Calculated properties

Task: estimate the PBE result for a 2D sheet of MoTe2 (εxx = +4.8%, other strain components zero, x ∥ shortest lattice vector).
Answer: energy relative to the unstrained cell 19.87 meV/atom and uniaxial stress, positive in tension 3.304 N/m

Q: What does PBE give for CoPt2Ni in Cmmm, #65?
A: The formation energy is -0.09 eV/atom.

Task: estimate the PBEsol result for B6N5P in Cm, #8.
Answer: bulk modulus 316 GPa

Task: estimate the PBE result for Cd5MnS5Se in P3m1, #156 (at 0.5 gigapascals).
Answer: largest spin moment on one atom 4.213 μB

Q: What does PET-OMat-S (machine-learned potential) give for RbP2BiSe6 in P21, #4?
A: The formation energy is -0.41 eV/atom.

Q: What does vdW-DF-cx give for B2 TaRu in Pm-3m?
A: The density of states within about 0.2 eV of the Fermi level is 1.495 states/eV per atom.

Task: estimate the GFN1-xTB (tight binding) result for SnSi2Ge3 in Imm2, #44 (-2.4% (001) biaxial strain).
Answer: energy relative to the unstrained cell 9.416 meV/atom and mean in-plane stress, positive in tension -2.643 GPa

Task: estimate the PET-OMat-S (machine-learned potential) result for HfTi6N7 in I4/mmm, #139 (-2% (001) biaxial strain).
Answer: energy relative to the unstrained cell 16.04 meV/atom and mean in-plane stress, positive in tension -13.56 GPa

Q: What does SevenNet-l3i5+D3(BJ) (machine-learned potential) give for LuGa2AlO6 in Cm (remark: doubtful: it relaxed to a cell whose proportions differ from the given one's by over 8%)?
A: The shear modulus (Hill average) is 69.30 GPa, the Young's modulus (Hill average) is 178.5 GPa, the Poisson's ratio (Hill average) is 0.288, the longitudinal speed of sound in a polycrystal is 6.137 km/s, the transverse speed of sound in a polycrystal is 3.347 km/s and the elastic Debye temperature is 489.0 K.

Task: estimate the PBE+U result for Ba4Cr6MoO16 in Fmm2, #42.
Answer: largest spin moment on one atom 2.840 μB

Task: estimate the LDA (VWN) result for LuSH in P4/nmm, #129 (remark: doubtful: the gap is so narrow that the bands may be inverted).
Answer: hole mass (harmonic mean over directions) 0.666 m_e

Task: estimate the r2SCAN result for Pb3ZrTi2O9 in Cmmm (at 5 GPa).
Answer: hole mass (harmonic mean over directions) 0.484 m_e

Task: estimate the PBEsol result for ordered Ge0.75Si0.25 in C2/m, #12 (+1.6% (100) biaxial strain).
Answer: longest distance from Ge to its first shell of neighbours 2.493 Å and strain normal to the (100) plane -0.632 %

Task: estimate the PBEsol result for K3Ta2NbO9 in P4/mmm, #123.
Answer: calculated smallest direct gap 2.220 eV

Q: What does PBEsol give for NaZnBO3 in C2/c, #15?
A: The hole mass (harmonic mean over directions) is 1.379 m_e.

Q: What does AM05 give for ZrTi2Nb2N5 in R3m, #160?
A: The density of states within about 0.2 eV of the Fermi level is 0.437 states/eV per atom.

Task: estimate the PBEsol result for chalcopyrite MgSiN2 in I-42d, #122 (at 2.5 gigapascals).
Answer: volume 10.6 Å³/atom

Q: What does GFN1-xTB (tight binding) give for RuO2 in P42/mnm (-2.4% biaxial strain in the (001) plane)?
A: The energy relative to the unstrained cell is 10.70 meV/atom and the mean in-plane stress, positive in tension is -7.905 GPa.

Q: What does PET-OMat-S (machine-learned potential) give for Cs2NaYF6 in Fm-3m, #225 (in the Cs2NaBiF6 lattice)?
A: The longitudinal speed of sound in a polycrystal is 3.189 km/s, the transverse speed of sound in a polycrystal is 1.789 km/s and the elastic Debye temperature is 217.2 K.

Q: What does PBEsol give for Ge7Si9 in Pm (+2.4% biaxial strain in the (010) plane) (remark: doubtful: the gap is so narrow that the bands may be inverted)?
A: The mean electron effective mass is 0.25 m_e.

Q: What does r2SCAN give for CuCrS2 in R3m, #160 (remark: doubtful)?
A: The calculated band gap is 0.44 eV.
When CuCrS2 (R3m) is measured, the band gap is 0.83 eV (nanostructure, UV-vis-NIR absorption).

Task: estimate the r2SCAN result for Bi4Se3 in R-3m, #166.
Answer: bulk modulus 29 GPa

Task: estimate the PBE result for ordered Sc0.6Al0.4N in Immm, #71 (+0.5% (001) biaxial strain).
Answer: calculated smallest direct gap 1.073 eV

Q: What does PBE give for wurtzite AlN in P63mc?
A: The lattice constant a is 3.132 Å, the lattice constant c is 5.024 Å, the density is 3.189 g/cm³, the mean distance to the nearest neighbour is 1.904 Å, the shortest distance from N to its first shell of neighbours is 1.904 Å and the longest distance from N to its first shell of neighbours is 1.916 Å.
As measured, it has a = 3.112 Å (wurtzite, 300 K) and a density of 3.26 g/cm³ (wurtzite, 300 K).